1. YIr2B2 (Fddd, #70): r²SCAN volume 14.6 Å3/atom; vs experimental value: volume 14.40 Å³/atom (diffraction)